DFT results

## CoNiGe4 (#123)
PET-OMat-S (machine-learned potential) results
average volume per atom: 15 Å3/atom

## MnPtTeSe (#51), superlattice with a 1 + 1 repeat
PET-OMat-S (machine-learned potential) results
remark: not the ground state; doubtful: it relaxed to a cell whose proportions differ from the given one's by over 8%
polycrystalline shear modulus in the Voigt-Reuss-Hill approximation: 18.97 GPa
modulus of elasticity (Hill average): 47.93 GPa
highest zone-center phonon frequency of the computed cell: 235.3 cm⁻¹

## NbWS2Se2 (#6), superlattice with a 1 + 1 repeat
LDA results
near-Fermi-level density of states (DOS, window half-width ≈ 0.4 eV): 0.369 states/eV per atom

## Pr2TaSbTe2 (#115), superlattice with a 1 + 1 repeat
PBEsol results
average volume per atom: 27 Å3/atom

## double perovskite Ba2MnWO6 (Fm-3m)
PBEsol results
average volume per atom: 14 Å3/atom

## WMoSe2S2 (P-6m2), 2 + 2 superlattice
LDA results
formation energy from the elements: -0.9 eV/atom

## indium(II) selenide (InSe), 2D sheet, parallel-stacked bilayer, Se on top of Se
PBE+D3(BJ) results
calculated E_gap: 1.2 eV

## ordered Zn0.5Cd0.5Se (#156)
HSE06@PBE results
calculated E_gap: 1.4 eV
experimental value: Zn0.5Cd0.5Se (alloy, F-43m): band gap 2.1 eV (experimental value quoted from Adachi's 2009 compilation)

## ordered PtGe0.5Si0.5 (#31)
PET-OMAD-S (machine-learned potential) results
average volume per atom: 15 Å3/atom

## PtPdSiGe (Pmc21), 1 + 1 superlattice
optB86b-vdW results
remark: doubtful: it includes the strain energy of another functional's geometry
formation energy from the elements: -0.5 eV/atom

## germanium(II) selenide (GeSe), 2D sheet, 180°-twisted bilayer, Ge-on-Ge stacking
rev-vdW-DF2 results
remark: doubtful
electron affinity χ: 4.8 eV

## dibismuth tritelluride (Bi2Te3), 2D sheet, parallel bilayer, Te-on-Bi stacking
RPBE+D3 results
electron affinity χ: 3.6 eV